WC predicts that a 2D form of platinum zirconium tin selenide (PtZrSnSe6) has an ionization potential (IP) of 5.67 eV.

SCAN gives Ba3Mn2O8 [R-3m] (remark: doubtful: it includes the strain energy of another functional's geometry) an E_f of -2.62 eV per atom.

PBE predicts that manganese zinc nitride (Mn3ZnN) [Pm-3m, no. 221] (remark: not the ground state) has a density of electronic states g(E) within roughly 0.2 eV on either side of the Fermi level of 0.830 states/eV per atom, a spin polarization near EF of -21.75 % and a highest spin moment of any atom of 1.422 Bohr magnetons. Experimentally, Mn3ZnN (Pm-3m) has an ordered moment of 1 μB (cubic, for Mn, 4.2 K, Mn II site).

LDA gives GaInSSe [P3m1, no. 156] (ε_biax = +4.5% in the (0001) plane, all other strains zero) a computed band gap of 0.19 eV.

LDA gives strontium aluminum titanium oxide (SrAl2TiO6) [P4/mmm, no. 123] a hole effective mass mh* harmonically averaged over directions of 0.621 m0.

HSE06 predicts that CdSnO2 [I4mm] (on the lattice of MgSnO2) has a computed band gap of 1.80 eV.

r2SCAN gives ZnSiN2 [R3m] a hole effective mass mh* harmonically averaged over directions of 0.648 m0.

MACE-MPA-0 (machine-learned potential) gives Zn3SSe2 [Cmc21] (-4.5% biaxial strain in the (100) plane) a strain energy of 30.24 meV atom⁻¹ and a direction-averaged in-plane stress σip (positive for tension) of -4.549 GPa.

HSE06@PBE predicts that cubic N4Si3 has a computed smallest valence-to-conduction band gap at the same k-point of 4.766 eV. In experiments on it, the band gap is 5.05 eV.

PBE predicts that gallium aluminum oxide (GaAlO3) [R3, no. 146] has an electron effective mass m* of 0.32 m0.

PBE predicts that SnGeSi2O8 [P3] (+2.4% biaxial strain in the (0001) plane, other dimensions held) has a hole effective mass mh* harmonically averaged over directions of 2.610 m0, a strain energy of 3.570 meV atom⁻¹ and a direction-averaged in-plane stress σip (positive for tension) of 1.538 GPa.

r2SCAN predicts that alpha-Bi2O3 [P21/c] (+3% biaxial strain in the (010) plane) has a volume of 17.1 Å³/atom. As measured, unstrained Bi2O3 (P21/c) has a volume of 16.47 Å³/atom (diffraction).